Simulation summary

Compound	Symmetry	System	Functional	Remark	Result	experimental value
Sr3SbCl3	Pm-3m	-	PBEsol	-	density 3.406 g cm⁻³; average distance from each atom to its closest neighbor 3.104 Å; lattice parameter along the a axis 6.209 Å; mean Sb-site bond distance (CN = 6) 3.104 Å	-
GaSc2N3	P3m1	-	PBE	-	lowest optical phonon frequency at Γ (imaginary shown as negative) 73.84 cm⁻¹; average high-frequency dielectric constant 6.690	-
LaAsTe3	P21/m	-	PBE	-	formation energy per atom -0.7 eV atom⁻¹	-
tetragonal lead titanium oxide	P4mm	-	HSE06	-	computed band gap 3.2 eV	-
Ta2NbVO10	Pm	-	r2SCAN	-	V/N 13 Å3/atom	-
TaWS3Se	P3m1	-	rev-vdW-DF2	-	density 7.755 g cm⁻³; average distance from each atom to its closest neighbor 2.467 Å; lattice parameter along the a axis 3.279 Å; lattice parameter c 12.42 Å; mean Ta-site bond distance (CN = 6) 2.467 Å	-
alpha-cristobalite SiO2	P41212	-	BKS (force field)	-	V/N 13 Å3/atom	volume 14.36 Å³/atom (301 K, diffraction)
GaAlO3	Cm	-0.8% equibiaxial strain in (100)	PBEsol	-	V/N 10 Å3/atom	-
Sn5Ge4Si	R3m	-	GFN1-xTB (tight binding)	-	elastic constant C44 17.08 GPa	-
MgZnO2	Pmn21	+1% [010] uniaxial strain	PBE	-	lattice parameter along the a axis 3.286 Å; b 5.609 Å; lattice parameter c 5.575 Å; density 3.933 g cm⁻³; average distance from each atom to its closest neighbor 1.970 Å; minimum first-shell distance around O 1.969 Å	-
fluorite-type platinum dialuminide	Fm-3m	-	LDA	-	B0 134 GPa	-
TiSiC2	P63mc	-	PET-MAD-S 1.6 (machine-learned potential)	-	V/N 12 Å3/atom	-
WMoO4	Cmmm	-1.5% [010] uniaxial strain	PBE	-	V/N 11 Å3/atom	-
SnSi5C2Ge4	Cm	-	SCAN	-	V/N 18 Å3/atom	-
AgNa2N	P4/mmm	-	LDA	doubtful: it includes the strain energy of another functional's geometry	formation energy per atom 0.1 eV atom⁻¹	-
zincblende gallium(III) nitride	F-43m	under an applied pressure of 4.5 GPa	LAK	-	V/N 12 Å3/atom	GaN (P63mc) at ambient pressure: volume 11.52 Å³/atom (diffraction)
TiNbSiGe	Pmm2	-2% equibiaxial strain in (001)	RPBE	-	density of states N(E) averaged over approximately EF ± 0.2 eV 0.528 states/eV per atom	-
YSc2InN4	P4mm	-2.25% equibiaxial strain in (001)	PBEsol	-	(001) out-of-plane strain 2.361 %	-
NbWS2Se2	-	free-standing 2D crystal, -0.8% equibiaxial in-plane strain	revPBE	doubtful	work function φ 5.3 eV	-
CsCl-type iron rhodium	-	-	WC	-	V/N 13 Å3/atom	volume 13.41 Å³/atom (diffraction)
B2NP	R3m	-	PBE	-	computed band gap 0.2 eV	-
YCd3	Fm-3m	-	PBEsol	-	density of states N(E) averaged over approximately EF ± 0.2 eV 0.323 states/eV per atom; average vF 8.371 10⁵ m/s	-
rutile-type ferrous fluoride	-	-1% equibiaxial strain in (001)	r2SCAN	-	V/N 12 Å3/atom	unstrained FeF2 (P42/mnm): volume 12.16 Å³/atom (diffraction)
SrAgSH	P4/nmm	-	SevenNet-0 (machine-learned potential)	doubtful: it relaxed to a cell whose proportions differ from the given one's by over 8%	formation energy per atom -0.8 eV atom⁻¹	-
Ga3AlP4	Pmm2	-2% [001] uniaxial strain	PBE+D3(BJ)	-	hole effective mass (harmonic mean over directions) 0.254 m_e; elastic strain energy 2.288 meV atom⁻¹; axial stress under uniaxial loading (tensile positive) -1.716 GPa	-
Ba2ScTaO6	Pmm2	-3% equibiaxial strain in (010)	PBEsol	doubtful	hole effective mass (harmonic mean over directions) 1.586 m_e	-
LiAgF4	P21/c	+1.5% [100] uniaxial strain	PBEsol	doubtful	electron effective mass 3.40 m_e	-
CoPt3Cu3	Imm2	+2.25% equibiaxial strain in (001)	PBEsol	-	density of states N(E) averaged over approximately EF ± 0.2 eV 1.198 states/eV per atom; degree of spin polarisation around EF -42.72 %; largest on-site spin moment 1.758 μ_B; elastic strain energy 10.21 meV atom⁻¹; average in-plane stress (tensile positive) 5.842 GPa	-
MgCdSSe	P3m1	-	PBEsol	-	computed lowest direct bandgap 1.238 eV	-
TiLi2	P63/mmc	-	PBE	doubtful	density of states N(E) averaged over approximately EF ± 0.4 eV 0.882 states/eV per atom; largest on-site spin moment 1.437 μ_B	-
CuPt-ordered In2PAs	R3m	-	r2SCAN+D3(BJ)	-	computed lowest direct bandgap 0.460 eV	-
RuTiV2O8	Cm	-	PBEsol	-	net magnetic moment μ 0.0 μB/atom	-